First-principles data

* CaB2N2H10 (C2): PBE0 bandgap calculated with the PBE0 hybrid functional 5.93 eV
* Li2In3 (P4/m): r2SCAN meta-GGA atomic volume 21.2 Å³ per atom
* CuGe2N3 (Cmc21): HSE06 hybrid DFT net magnetic moment μ 0.00 μB/atom
* ZnInGaSe4 (I-4): r2SCAN meta-GGA ρ 5.22 g/cc, ΔE vs. competing phases 3 meV/atom, atomisation energy per atom 3.16 eV per atom
* LiBiTe2 (R-3m), temperature: 300, carriers: holes, doping: 19: AMSET in r2SCAN with spin-orbit coupling p-type Seebeck coefficient S (10¹⁹ cm⁻³, 300 K, AMSET) 255 μV/K
* Mn2Cu4InSn (R-3m): r2SCAN meta-GGA atomic volume 14.8 Å³ per atom
* matlockite-type SrBrF (P4/nmm): r2SCAN meta-GGA isochoric thermal pressure coefficient γV at 300 K from r²SCAN 2.66 MPa/K
* GeNF (Pca21): the Wannier-Mott model (on r2SCAN's masses and permittivity) exciton binding energy in the hydrogenic Wannier model 0.351 eV, exciton radius in the hydrogenic Wannier-Mott model 6.1 Å
* Lu2OH2I2 (R3m): r2SCAN+D3 formation energy per atom -1.78 eV per atom
* Cu2MgTe2 (P-3m1): r2SCAN+rVV10 effective hole mass mh* along the direction of largest mass 1.41 m₀, energy separation between the highest and second-highest valence bands at the VBM k-point 0.20 eV, closest approach in energy of the next band to the lowest conduction band in the vicinity of the CBM 1.80 eV, minimum splitting between the top two valence bands near the VBM 0.00 eV, n-type Nv*K* 6.7
* BiCuS2 (Pnma): r2SCAN+D4 electron effective mass 0.59 m₀
* LaPdSiH (P4/nmm): r2SCAN meta-GGA intraband plasma energy at the r2SCAN level 4.37 eV, line resistivity at 8 nm linewidth and 300 K (square cross-section, r2SCAN) 38.3 uOhm cm, ρph(77 K) from Ziman's formula with r2SCAN 5.38 uOhm cm, temperature coefficient of the phonon-limited resistivity at 300 K in r2SCAN 0.38 % per K, electron transport lifetime τtr at 300 K (Drude model, r2SCAN) 7.9 fs, maximum-to-minimum directional resistivity ratio 1.96
* Ti4Mo3Zn (P4mm): PBEsol with the coupling to phonons linear specific heat coefficient 36.67 mJ/(mol K²)
* Zr2N2ICl (P2/m): r2SCAN+rVV10 effective hole mass mh* along the direction of largest mass 15.35 m₀, energy separation between the highest and second-highest valence bands at the VBM k-point 0.10 eV, closest approach in energy of the next band to the lowest conduction band in the vicinity of the CBM 1.02 eV, minimum splitting between the top two valence bands near the VBM 0.07 eV, hole effective mass averaged in the layer plane 1.13 m₀
* ZnTi2SnO6 (P-3): HSE06 hybrid DFT computed band-gap energy 2.84 eV
* In3NbMo2S6 (P-62m): vdW-DF3-opt2 formation energy per atom -0.83 eV per atom
* Pr3Pt2 (R-3): r2SCAN+rVV10 atomic volume 26.7 Å³ per atom
* YBiTe (P4/nmm): r2SCAN meta-GGA atomic volume 30.0 Å³ per atom
* α-Mg2SiO4: HSE06 hybrid DFT computed band-gap energy 6.69 eV [experimental value: band gap = 8.8 eV (forsterite)]
* GaOBr (Pmmn): r2SCAN+rVV10 ρ 5.23 g/cc, ΔE vs. competing phases 54 meV/atom, atomisation energy per atom 4.00 eV per atom
* NaSn2P2 (P-3m1): r2SCAN+rVV10 atomic volume 24.5 Å³ per atom
* CaZn2Ge2 (I4/mmm): r2SCAN meta-GGA maximum phonon frequency ω_max at the Gamma point (no NAC) 254 cm^-1, wavenumber of the softest optical phonon -62 cm^-1
* B2 LuPd: GGA-PBE atomic volume 20.5 Å³ per atom [experimental value: volume = 20.04 Å³/atom (diffraction)]
* Bi2TeBr (R-3m): rev-vdW-DF2 ρ 7.35 g/cc, ΔE vs. competing phases 16 meV/atom
* Li2RhF (R-3m): GGA-PBEsol formation energy per atom -1.48 eV per atom
* Ce5Sm2O13 (R3m): r2SCAN meta-GGA (remark: 4f moments left out) net magnetic moment μ 0.00 μB/atom
* LiPtAl2 (Fm-3m): r2SCAN meta-GGA optical transmission window width above the lowest-energy plasmon 0.24 eV, width of the photon-energy interval showing hyperbolic behaviour 0.00 eV, chroma in the L*a*b* color space 55, CIELAB lightness 69, color coordinate a* 48, b* 26
* LaRh2P2 (P4/nmm), element: Rh: r2SCAN, initial state alone mean Rh 3d5/2 core-electron binding energy (CEBE) neglecting final-state effects 307.11 eV, maximum Rh 3d5/2 BE difference between sites (initial-state estimate) 0.11 eV
* YAl2Ge2 (P-3m1): r2SCAN meta-GGA intraband plasma energy at the r2SCAN level 4.79 eV, line resistivity at 8 nm linewidth and 300 K (square cross-section, r2SCAN) 23.0 uOhm cm, resistivity due to phonon scattering at 77 K, calculated with Ziman's formula 2.94 uOhm cm, temperature coefficient of the phonon-limited resistivity at 300 K in r2SCAN 0.37 % per K, electron transport lifetime τtr at 300 K (Drude model, r2SCAN) 11.6 fs, ρ_max/ρ_min over crystal directions in r2SCAN 9.37
* BaBiO2Cl (Cmcm): r2SCAN, of the electrons alone, at long wavelengths index of refraction 1.966, birefringence Δn 0.168
* CuAlSn2P4 (I-4): HSE06 hybrid DFT computed band-gap energy 1.49 eV
* KGaSe2 (I4/mcm): r2SCAN+rVV10 atomic volume 25.6 Å³ per atom